Computed values

Si2N2O (Cmc21), vacancy of N next to interstitial H, charge -1, spin 1/2, about C1 symmetry, nucleus: Si with 1 O at 1.63 Å and 3 N at 1.72 to 1.73 Å, 3.13 Å from the atom with the most spin by PBEsol on HSE06 geometries (remark: this charge is never the stable one; the isotropic part lacks core polarization) -> isotropic ²⁹Si hyperfine coupling a -50.0 MHz, axial ²⁹Si hyperfine coupling b (A∥ = a + 2b) -2.85 MHz
gaseous MoOClBr, name: bromochlorooxomolybdenum by B2GP-PLYP-D3(BJ)//ωB97X-D3(BJ) (remark: the singlet is spin-contaminated, so the true gap is probably about twice this) -> electronic energy of the singlet relative to the triplet 0.26 eV
Heusler Au$_{2}$ScAl by DFT (r2SCAN) -> lattice constant a 6.549 Å [observed: a = 6.53 Å]
a-InGaZnO (In:Ga:Zn = 2:2:1), Zn atom (bonded to 4 O at 1.91 to 2.07 Å), pristine, quenched model 8 by LAK on r2SCAN geometries (remark: such values missed their lab check; a learned potential made the glass) -> quadrupole coupling C_Q of ⁶⁷Zn 20.0 MHz
monoclinic HfO2 (P21/c), P on O's site, charge 0, spin 1/2, on the O site with 3 Hf at a mean 2.08 Å, about C1 symmetry, nucleus: O with 4 Hf at 2.16 to 2.24 Å, 2.76 Å from the atom with the most spin by DD-PBE0 on HSE06 geometries (remark: this charge is never the stable one) -> isotropic ¹⁷O hyperfine coupling a -40.0 MHz, axial ¹⁷O hyperfine coupling b (A∥ = a + 2b) -10.4 MHz, quadrupole coupling eQVzz/h of ¹⁷O -0.54 MHz, net spin on the atom (in its Voronoi cell) 0.077 electrons
neutral Si–Ge bond hydrolysis in SiH(GeH$_{3}$)(SiH$_{3}$)–GeH$_{3}$ (SiGe cluster model) in water, microsolvated by 3 additional waters, in pure water, associative channel by ωB97M-V/SMD//B3LYP-D4 (remark: this method missed its lab check) -> Gibbs energy of the reactant complex relative to the separated reactants (25 °C) 20.7 kJ/mol, Gibbs energy of the first intermediate relative to the separated reactants (adduct, 25 °C) 115.1 kJ/mol, Gibbs energy of the second intermediate relative to the separated reactants (with the bond broken and a new group on the center, 25 °C) 111.2 kJ/mol, Gibbs energy of the third transition state relative to the separated reactants (2 H transfers, 25 °C) 113.3 kJ/mol, Gibbs energy of the product complex relative to the separated reactants (25 °C) -18.5 kJ/mol
Nb3Sb (Pm-3n), r2SCAN structure by DFT (PBEsol) -> product ρλ of resistivity and mean free path (constant mean free path) 31.2 ×10⁻¹⁶ Ω m²
otherwise clean Ge$_{0.875}$Sn$_{0.125}$(001)-2×1 with its in-plane lattice constant fixed to that of Ge (strain −1.9%), reaction Cl* + H* → HCl(g) (recombinative desorption) at the two atoms of one dimer (Ge-Cl and Ge-H), periodic surface cell, 2.56 nm² by transition-state theory on r2SCAN+rVV10 (remark: this method missed its lab check on barriers; one random arrangement of the alloy; the products lie above the transition state) -> log10 of the rate constant of crossing the barrier in s⁻¹ (300 °C) -0.7, log10 of the rate constant of crossing the barrier in s⁻¹ (400 °C) 1.4, log10 of the rate constant of crossing the barrier in s⁻¹ (500 °C) 2.9
zinc-blende ZnTe, interstitial chromium atom (Cr$_{i}$) by DD-RSH-CAM (remark: a lower state may be missing; the guest may have taken a host atom's site; spin-orbit coupling matters here, and is left out; less sure for a partly filled d or f shell; this method missed its lab check) -> transition level above valence band (+1/0) 2.30 eV, transition level below conduction band (+1/0) 0.51 eV
ZB Al$_{0.75}$Sc$_{0.25}$N:Ca (Ca on 6.25% of cation sites, compensating V_N on 2.08% of N sites), fully relaxed Al$_{33}$Sc$_{12}$Ca$_{3}$N$_{47}$ supercell, one special quasi-random structure by r2SCAN+rVV10 (remark: not checked against measurements) -> lattice constant a 4.535 Å
amorphous In-Ga-Zn oxide (In:Ga:Zn = 4:2:3), O atom (bonded to 2 In, 1 Ga and 1 Zn; 3.22 Å from the defect) at interstitial H (charge -1; as H on metal; nearest metals In at 1.8 Å, Zn at 2.3 Å, In at 2.8 Å, Zn at 3.0 Å and Zn at 3.1 Å) by DFT (r2SCAN) (remark: not checked against measurements; a learned potential made the glass; usually not the lowest form at this charge; without the cell's charged background, about 0.2 eV higher per unit of positive charge; with the core hole its sign may differ) -> initial-state O 1s binding-energy shift (relative to its element's mean in the defect-free film) 0.17 eV, initial-state O 1s binding-energy shift (relative to the same atom without the defect) 0.07 eV
CsCl-type RuAl(110) / about 10 Å of melt-quenched Ti2ON / CsCl-type RuAl(110) junction, lowest-E of 3 small models, layers in order from the bottom up, parallel close-packed rows by DFT (r2SCAN) (remark: a learned potential made the glass; the film is partly ordered) -> net Bader charge per area of the lower RuAl -3.1 e/nm², net Bader charge per area of the Ti2ON 8.9 e/nm², net Bader charge per area of the upper RuAl -5.8 e/nm²
Ge(110), with one H on each top Ge atom, etch step (*Ge)(*GeH)2GeH + HCl(g) → (*Ge)(*GeH)2GeCl + H2(g) (HCl replacing H), 1.36 nm² cell by HSE06-D3(BJ)//r2SCAN+rVV10 with a ωB97M-V cluster correction (remark: not checked against measurements) -> adsorption energy before reaction (negative if bound) -0.14 eV, reaction energy (from the separated reactants to the separated products) -0.68 eV
α-cristobalite SiO2(101) with 4.9 single silanols per nm², recoil ejection of Si(OH) from the surface, outward momentum normal to the surface imparted to the entire Si(OH) moiety, attached via 3 Si–O bonds with its Si lying 1.59 Å beneath the topmost atom, 1.63 nm² simulation cell, 0 K by DFT (r2SCAN) (remark: not checked against measurements) -> frozen-atom removal energy (to take neutral Si(OH) far away with every atom frozen) 16.13 eV
native oxide of tungsten, modeled as amorphous WO$_{3}$ with 4.1 OH per nm², reaction O-H* + HfCpCl3 → O-HfCl3* + CpH (HfCpCl3 = trichloro(cyclopentadienyl)hafnium), in-plane cell area 1.46 nm², pressure of the gas 10 Pa by transition-state theory on r2SCAN+rVV10 (remark: this method missed its lab check on sticking probabilities; one patch of a glass that a learned potential made; with estimated vibrations) -> log10 of the prefactor of the reaction from the adsorbed state in s⁻¹ (250 °C) 11.9, log10 of the rate constant of the reaction from the adsorbed state in s⁻¹ (250 °C) 4.6
hydroxylated m-ZrO$_{2}$($\bar{1}$11) with 4.5 bridging OH groups per nm², reaction O-Hf(NMe2)3* + H2O → O-Hf(NMe2)2(OH)* + HNMe2 (co-reactant's ligand exchange; following O-H* + Hf(NMe2)4 → O-Hf(NMe2)3* + HNMe2; the grafted Hf is bonded to two O of the surface), periodic surface cell, 1.33 nm² by ωB97M-V//r2SCAN+rVV10 (remark: r2SCAN+rVV10 missed its lab check on barriers; the barrier may be largely the molecule's release from another site) -> activation barrier (from the adsorbed state) 1.39 eV, transition-state energy (relative to the separated reactants) 0.13 eV, reverse barrier (from the adsorbed products) 1.14 eV
aqueous [Pb(H$_{2}$O)$_{6}$]²⁺ ion, pentagonal pyramidal, singlet by B3LYP-D4/C-PCM with 12 explicit outer waters -> mean bond length from Pb to water 2.663 Å, number of hydrogen bonds donated to the outer waters 11, number of hydrogen bonds accepted from the outer waters 6
non-crystalline Al$_{2}$O$_{3}$ with 7.2 surface OH groups per square nanometer, reaction O-H* + MoCl5 → O-MoCl4* + HCl at a full inhibitor layer of HCOOH (bound by HCOOH + OH* → CHO2* + H2O; 4.5 per nm²), in-plane cell area 1.11 nm², pressure of the gas 10 Pa by transition-state theory on rev-vdW-DF2//r2SCAN+rVV10 (remark: not checked against measurements; an unconfirmed saddle; one patch of a glass that a learned potential made; other bonds change too; the slab has a lower form; with estimated vibrations) -> log10 of the net rate per site in s⁻¹, ignoring competing reactions (250 °C) -11.8, log10 of the net rate per site in s⁻¹, ignoring competing reactions (400 °C) -9.5, log10 of the net rate per site in s⁻¹, ignoring competing reactions (550 °C) -8.0
a-InGaZnO (In:Ga:Zn = 3:1:1), O atom (neighbours Ga at 2.01 Å (which has 5 O), In at 2.20 Å (5 O), In at 2.20 Å (5 O), In at 2.27 Å (5 O)), quenched sample no. 3, free of defects, convolved with a 1 eV broadening function, energies calibrated on the observed peak of ZnO by r2SCAN with half a core hole (remark: such values missed their lab check; a learned potential made the glass) -> onset of the O K-edge absorption (where the cross-section reaches 0.25 Mb) 531.58 eV, centroid of the O K-edge absorption (over 528 to 548 eV) 538.67 eV, peak energy of the O K-edge absorption (1st of 5 peaks) 533.1 eV, peak energy of the O K-edge absorption (2nd of 5 peaks) 534.8 eV, peak energy of the O K-edge absorption (3rd of 5 peaks) 536.3 eV, peak energy of the O K-edge absorption (4th of 5 peaks) 538.8 eV
bare Cu(111) substrate, ordered monolayer of the thiol C8H18S (R-SH → RS* + ½ H2, R = octyl), 4.55 molecules/nm², 1 per cell by r2SCAN+rVV10 on rev-vdW-DF2 geometries (remark: this kind of calculation missed its lab check; without the metal adatoms that real thiolates bind; such changes were mostly too negative) -> change in work function on coating -1.10 eV
bare RuAl (110) substrate, surface Al atom (bonded to 6 Ru and 4 Al, and to I and Ti of the adsorbate; 0.1 Å below the adsorbate-free surface's top heavy atom; one of 2 alike) beside reacted TiI4 (split into I3Ti (on Al and Ru) and I (on Al and Ru)), θ = 1.00 nm⁻² by RPBE ΔSCF on r2SCAN+rVV10 geometries (remark: its lab check passed, but had no case like this; other products may be lower) -> core-level Al 2p3/2 binding-energy shift (relative to the substrate's own line) 0.37 eV
the gas-phase reaction SiEtCl3 → SiCl3 + Et by PBE0-D3(BJ) -> Si-C distance to the leaving ligand in the reactant 1.848 Å, total Wiberg-Mayer bond order to the leaving ligand 0.86, relaxed force constant of the bond that breaks 300 N/m, Bader charge on the leaving ligand in the reactant -0.62 e, electronic dissociation energy to unrelaxed fragments 408 kJ/mol
a-InGaO (In:Ga = 1:5), O atom (bonded to 3 Ga at 1.89 to 2.02 Å), pristine, quenched model 2 by LAK on r2SCAN geometries (remark: such values missed their lab check; a learned potential made the glass) -> quadrupole coupling C_Q of ¹⁷O 5.88 MHz
N dopant at the O site of amorphous In-Ga-O with cation ratio In:Ga = 1:1, In–O bond distances of 2.05, 2.06 and 2.09 Å at this oxygen site before the defect is introduced by hybrid DFT (HSE06) (remark: a learned potential made the glass; not checked against measurements, and a related check on crystals missed; a single hole may be bound too weakly; one site in one model) -> effective correlation energy U -0.11 eV